DFT results

We ran r2SCAN+rVV10 on LiSb5S8 (P-1) and found that its volume is 24 Å³/atom.

When monoclinic Ca$_3$SbH(BH$_4$)$_2$ (P2$_1$, #4) is calculated with r²SCAN, the volume is 13 Å³/atom.

When orthorhombic ThVB$_4$ (Pbam, #55) is calculated with r²SCAN, the volume is 11 Å³/atom.

We ran r²SCAN on tetragonal ZnBe(SeCN)$_4$ (P-4, #81) and found that its volume is 24 Å³/atom.

When cubic Rb$_2$Pd (Fm-3m, #225) is calculated with r2SCAN+rVV10, the volume is 43 Å³/atom.

When tetragonal Rb$_2$ZnO$_2$ (I4/mmm, #139) is calculated with r2SCAN+rVV10, the volume is 22 Å³/atom. As measured, Rb2ZnO2 (P21/c) has a volume of 21.15 Å³/atom (diffraction).

We ran r²SCAN on α-SnO (P4/nmm) and found that its volume is 18 Å³/atom. Experimentally, SnO (P4/nmm) has a volume of 18.13 Å³/atom (296 K, diffraction).

We ran r²SCAN on RaBaH3 (P21/m) and found that its volume is 25 Å³/atom.

We ran r²SCAN on L12 TiPd$_3$ (Pm-3m, #221) and found that its volume is 15 Å³/atom. In the lab, it shows a volume of 13.94 Å³/atom (diffraction).

We ran r²SCAN on rhombohedral Sn$_2$AsS (R-3m, #166) and found that its volume is 24 Å³/atom.

We ran r²SCAN on tetragonal LaAuSi (I4$_1$md, #109) and found that its volume is 23 Å³/atom.

When hexagonal NaZn$_4$AsTe$_3$ (P6$_3$mc, #186) is calculated with HSE06+D3, the volume is 25 Å³/atom.

We ran r²SCAN on trigonal YSnSbO$_6$ (P321, #150) and found that its volume is 12 Å³/atom.

When LuBeF5 (C2/c) is calculated with r²SCAN, the volume is 15 Å³/atom.

We ran r²SCAN on trigonal Pd$_2$AgH$_2$ (P3m1, #156) and found that its volume is 11 Å³/atom.

We ran r²SCAN on orthorhombic Ge(NH$_2$)$_2$ (Cmc2$_1$, #36) and found that its volume is 10 Å³/atom.

We ran r²SCAN on orthorhombic LaAgTa$_4$O$_{12}$ (Amm2, #38) and found that its volume is 13 Å³/atom.

When LiCaHg (P-6m2) is calculated with PBEsol, the volume is 24 Å³/atom.

When wolframite-type GaTaO$_4$ is calculated with r²SCAN, the volume is 11 Å³/atom.

When monoclinic RbCuZnI$_6$ (P2, #3) is calculated with r2SCAN+rVV10, the volume is 40 Å³/atom.

When rhombohedral Sn$_3$Sb$_5$ (R-3m, #166) is calculated with r²SCAN, the volume is 30 Å³/atom.

When monoclinic NaHg$_2$ScO$_4$ (P2/m, #10) is calculated with r²SCAN, the volume is 15 Å³/atom.

We ran r²SCAN on tetragonal SrCdBi$_2$ (I4/mmm, #139) and found that its volume is 32 Å³/atom.

We ran r2SCAN+D4 on trigonal HgAsO$_3$ (P-31m, #162) and found that its volume is 16 Å³/atom.